DFT results

HSE06 predicts that monocalcium aluminate (#11) has an atomic volume of 10.3 Å3/atom. In experiments on CaAl2O4 (P21/c), the volume is 12.73 Å³/atom (diffraction).